DFT results

Compound & Space group & Case & measured & Theory & Theoretical energy band gap [eV] \\
\hline
PtSrAs & #187 & - & PtSrAs (P63/mmc): band gap 0 eV (a metal, no gap) & rSCAN & 0.00 \\
Pt$_2$Ir$_2$Ba$_4$C$_3$N & #69 & - & - & r²SCAN & 0.00 \\
KLiSSe$_4$ & #82 & - & - & HSE06 & 1.81 \\
In3Te4 & R-3m & +1.5% uniaxial strain along [1-100] & - & LDA & 0.00 \\
KNS$_3$ & #160 & - & - & PBEsol & 0.00 \\
GaZnPt & #189 & - & - & HSE06 & 0.00 \\
WMoPt2 & I4/mmm & on the lattice of WMoRh2 & - & LDA (VWN)+SOC & 0.00 \\
Ti3RuCN3 & R3m & on the lattice of Ti3NbCN3 & - & LDA & 0.00 \\
Pb$_2$Be$_2$P$_3$Sb & #5 & at the lattice parameters of Be$_2$Sn$_2$P$_3$Sb & - & TASK & 0.00 \\
ordered In$_{0.25}$Al$_{0.75}$N & #25 & - & - & HISS & 4.01 \\
Al$_2$Ga$_2$P$_3$Sb & #160 & [0001]–[1$\bar{1}$00] shear strain: +4.5% & - & HSE06 & 0.86 \\
Zn$_2$RuLa$_3$ & #123 & under biaxial strain of -0.8% in the (001) plane & - & OFR2 & 0.00 \\
tetragonal scheelite bismuth vanadate & - & under biaxial strain of -2% in the (001) plane & - & evGW@r2SCAN & 4.12 \\
WInO4 & P21/c & -3.6% uniaxial strain along [100] & - & HSE06 & 0.00 \\
In$_2$K$_2$SiGe$_3$O$_{12}$ & #1 & - & - & HSE06 & 4.60 \\
SrP2O6 & P-31m & - & SrP2O6 (amorphous): optical gap 6.8 eV (metaphosphate glass, thin sample, edge at 180 nm, VUV transmission edge) & DSH & 9.61 \\